{"formula": "Ni3Pd", "sg": "P6_3/mmc", "measured": "Ni0.75Pd0.25 (alloy, Fm-3m): saturation moment per atom = 0.59 μB", "xc": "DFT-r2SCAN", "magnetic moment [Bohr magnetons per atom]": 0.64}
{"formula": "LiO3ScZn", "sg": "Pnma", "xc": "r2SCAN+rVV10", "magnetic moment [Bohr magnetons per atom]": 0.00}
{"formula": "BaMg16Zn15Te32", "sg": "P-42m", "xc": "HSEsol", "magnetic moment [Bohr magnetons per atom]": 0.00}
{"formula": "C6K2Te5Y4", "sg": "P-3m1", "xc": "r2SCAN+rVV10", "magnetic moment [Bohr magnetons per atom]": 0.00}
{"formula": "AlGd3Mg2O12Si2", "sg": "I4_1/acd", "xc": "DFT-r2SCAN", "remark": "the magnetic order is undecided", "magnetic moment [Bohr magnetons per atom]": 0.00}
{"formula": "CdInN3Ni9Sn", "sg": "R3m", "xc": "DFT-r2SCAN", "magnetic moment [Bohr magnetons per atom]": 0.00}
{"formula": "CuZn2InS4", "sg": "I-4", "xc": "DFT-r2SCAN", "magnetic moment [Bohr magnetons per atom]": 0.00}
{"formula": "W3Te2Se4", "sg": "Cmcm", "xc": "r2SCAN+rVV10", "magnetic moment [Bohr magnetons per atom]": 0.00}
{"formula": "Sr3LaAlNb4SiO14", "sg": "P21", "xc": "SCAN", "magnetic moment [Bohr magnetons per atom]": 0.00}
{"formula": "CsLa2Y2Te5", "sg": "R-3m", "xc": "r2SCAN+rVV10", "magnetic moment [Bohr magnetons per atom]": 0.00}
{"formula": "P7Pd12Y2", "sg": "P-6", "xc": "r2SCAN+rVV10", "magnetic moment [Bohr magnetons per atom]": 0.00}
{"formula": "MnO4ScTi", "sg": "Imma", "xc": "DFT-r2SCAN", "magnetic moment [Bohr magnetons per atom]": 0.00}
{"formula": "Cu4TeSe", "sg": "P3m1", "xc": "DFT-r2SCAN", "magnetic moment [Bohr magnetons per atom]": 0.00}
{"formula": "WBSe3", "sg": "R3m", "xc": "HSE06+D3", "magnetic moment [Bohr magnetons per atom]": 0.00}
{"formula": "Sc2Zr3ZnSb3", "sg": "P63/mcm", "xc": "r2SCAN+rVV10", "magnetic moment [Bohr magnetons per atom]": 0.00}
{"formula": "AgCu4Er", "sg": "F-43m", "xc": "DFT-r2SCAN", "remark": "4f moments left out", "magnetic moment [Bohr magnetons per atom]": 0.00}
{"formula": "HfTe", "sg": "P4/nmm", "xc": "r2SCAN+D4", "magnetic moment [Bohr magnetons per atom]": 0.00}
{"formula": "KSbTe", "sg": "P2_1/m", "xc": "r2SCAN+rVV10", "magnetic moment [Bohr magnetons per atom]": 0.00}
{"formula": "Hf6In3N4", "sg": "R3m", "xc": "DFT-r2SCAN", "magnetic moment [Bohr magnetons per atom]": 0.00}
{"formula": "Hf8In2Al2N5", "sg": "R-3m", "xc": "DFT-r2SCAN", "magnetic moment [Bohr magnetons per atom]": 0.00}
{"formula": "Bi2C3Nb4", "sg": "P-3m1", "xc": "DFT-r2SCAN", "magnetic moment [Bohr magnetons per atom]": 0.00}
{"formula": "AgAlTe3Zn", "sg": "C222_1", "xc": "r2SCAN+rVV10", "magnetic moment [Bohr magnetons per atom]": 0.00}
{"formula": "Li5Rb27Si32", "sg": "P1", "xc": "DFT-HSE06", "magnetic moment [Bohr magnetons per atom]": 0.00}
{"formula": "Ba2LiMg4O24P4TlW2", "sg": "C2", "xc": "r2SCAN+rVV10", "magnetic moment [Bohr magnetons per atom]": 0.00}